| formula | symmetry | case | functional | remark | result | lab value |
|---|---|---|---|---|---|---|
| VRuCoIn | P4mm, No. 99 | - | PBEsol | without LO-TO splitting | highest Γ-point phonon frequency 271 1/cm | - |
| Fe₃Sn₂ | R-3m, No. 166 | ε_biax = -1.5% in the (0001) plane | PBEsol | - | unit-cell parameter a 5.169 Å; c lattice constant 19.60 Å; crystal density 8.894 g/cm3; ⟨dNN⟩ 2.552 Å; shortest Fe nearest-neighbour distance 2.497 Å; longest Fe–X distance (X = first-shell neighbor) 2.730 Å | unstrained Fe3Sn2 (R-3m): a = 5.34, c = 19.8 Å |
| LaPtIn₄Ga₂ | P4/mmm, No. 123 | - | SCAN+rVV10 | - | N(E) within ~0.2 eV of EF 0.271 states/eV per atom | - |
| Co₃Al₂B₂ | Cmmm, No. 65 | - | PBEsol+SOC | - | N(E) within ~0.2 eV of EF 0.650 states/eV per atom | - |
| CoNiAs | P4/nmm, No. 129 | - | LDA | - | N(E) within ~0.2 eV of EF 0.321 states/eV per atom | - |
| Sc₂Pd₂Sn | P4/mbm, No. 127 | - | PBEsol | - | bulk modulus B 114 GPa | - |
| YZnGa | Imm2, No. 44 | uniaxial [001] strain of -1% | CHGNet 0.3.0 (machine-learned potential) | - | atomic volume 20.2 Å³/atom | - |
| La₃V₂O₇ | I4/mmm, No. 139 | - | PBEsol+DMFT | not the ground state | largest lasting magnetic moment of any d shell in the paramagnetic regime 2.214 μ_B; largest equal-time local magnetic moment of any d shell 2.472 μ_B | - |
| Ti₃Ni₄Ge₄ | Immm, No. 71 | ε_biax = -0.5% in the (001) plane | r²SCAN | - | longest Ti–X distance (X = first-shell neighbor) 2.766 Å; lattice strain Δd/d0 of the (001) planes 0.335 % | - |
| La₄O₃ | I4/mmm, No. 139 | ε_biax = -1% in the (001) plane | optB88-vdW | - | N(E) within ~0.2 eV of EF 0.673 states/eV per atom | - |
| TiPtAl₂ | P4/mmm, No. 123 | - | PBEsol | - | N(E) within ~0.2 eV of EF 0.371 states/eV per atom; average band velocity magnitude at EF 3.924 10⁵ m/s; Voigt–Reuss–Hill shear modulus 62.76 GPa; VRH Young's modulus 165.3 GPa; c11 210.9 GPa; c12 105.9 GPa | - |
| FeZnPb₂O₆ | R3, No. 146 | - | PBEsol+DMFT | - | largest lasting magnetic moment of any d shell in the paramagnetic regime 4.643 μ_B; largest equal-time local magnetic moment of any d shell 4.683 μ_B | - |
| cotunnite hafnium dioxide | - | ε_biax = -1.5% in the (001) plane | r²SCAN | - | longest Hf–X distance (X = first-shell neighbor) 2.524 Å; lattice strain Δd/d0 of the (001) planes 1.250 % | - |
| Pb₃Si₁₃ | R3m, No. 160 | at 2 GPa | PBEsol | - | calculated energy band gap 0.00 eV | - |
| sodium manganese dioxide (NaMnO₂) | P2/c, No. 13 | uniaxial [001] strain of +1.5% | HLE17 | - | net magnetic moment μ 0.00 μB per atom | - |
| Zr₄Ta₄SiGe₃ | Pm, No. 6 | - | r²SCAN | - | average Ta-site bond length (6 nearest neighbors) 2.716 Å | - |
| C₈H₂Cl₄O₄ | C2/m, No. 12 | at 4.5 GPa | HSE06+D3 | - | calculated Eg (direct) 4.300 eV; harmonic mean of the directional hole effective masses 2.776 mₑ | - |
| C2H8MnN2O4Te2 | P21/c | at 8 GPa | TASK | - | max. atomic spin moment ms 4.584 μ_B | - |
| NaRuO₃ | R-3m, No. 166 | - | PBEsol | - | N(E) within ~0.2 eV of EF 0.510 states/eV per atom | - |
| In₃GaN₃Sb | P3m1, No. 156 | lattice parameters set to In₃AlN₃Sb values | HSE06 | - | calculated energy band gap 0.00 eV | - |
| MoW3S7Te | P3m1 | - | TM | - | harmonic mean of the directional hole effective masses 1.180 mₑ | - |
| CdPb2SnS4 | C2/m | on the lattice of MgPb2SnS4 | PBEsol | - | Debye temperature from elastic constants 232.8 K | - |
| lead(II) molybdate (PbMoO₄) | I4₁/a, No. 88 | at 16 GPa | PBEsol | - | average electron effective mass 0.84 mₑ | - |
| Co₇SnAl₄ | P-3m1, No. 164 | - | r²SCAN | doubtful; without LO-TO splitting | highest Γ-point phonon frequency 366 1/cm | - |
| YCo₂Al₂ | I4/mmm, No. 139 | - | PBEsol+SOC | - | N(E) within ~0.2 eV of EF 0.867 states/eV per atom | - |
| LaPdPtGe₂ | I-4m2, No. 119 | - | r²SCAN | - | formation energy -0.92 eV/atom | - |
| ordered In₀.₄Al₀.₆N | C2/m, No. 12 | ε_biax = +1% in the (001) plane | r²SCAN | - | unit-cell parameter a 10.17 Å; unit-cell parameter b 3.072 Å; c lattice constant 7.561 Å; crystal density 6.176 g/cm3; ⟨dNN⟩ 2.054 Å; shortest Al nearest-neighbour distance 1.970 Å | - |
| chlorine (Cl) | Cmce, No. 64 | - | HSE06+D3 | - | unit-cell parameter a 6.709 Å; unit-cell parameter b 4.481 Å; c lattice constant 8.387 Å; crystal density 1.867 g/cm3; ⟨dNN⟩ 1.971 Å; shortest Cl nearest-neighbour distance 1.971 Å | a = 6.223, b = 4.456, c = 8.178 Å (100 K, diffraction, on the paper's own axes), density = 2.03 g/cm³ (solid, solid state) |
| Pb₄Sn₂Se₅Te | P3m1, No. 156 | at 4 GPa | HSE06 | doubtful: the k-mesh, or the interpolation on it, may be too coarse | atomic volume 27.8 Å³/atom | - |
| HfSeTe | I2₁2₁2₁, No. 24 | - | MACE-MPA-0 (machine-learned potential) | - | formation energy -0.78 eV/atom | - |
| cobalt monoboride (CoB) | I4₁/amd, No. 141 | - | HISS | - | atomic volume 7.4 Å³/atom | CoB (Pnma): volume = 7.86 Å³/atom (diffraction) |
| Fe₂PdB₂ | P4/mbm, No. 127 | - | r²SCAN | doubtful | atomic volume 9.7 Å³/atom | - |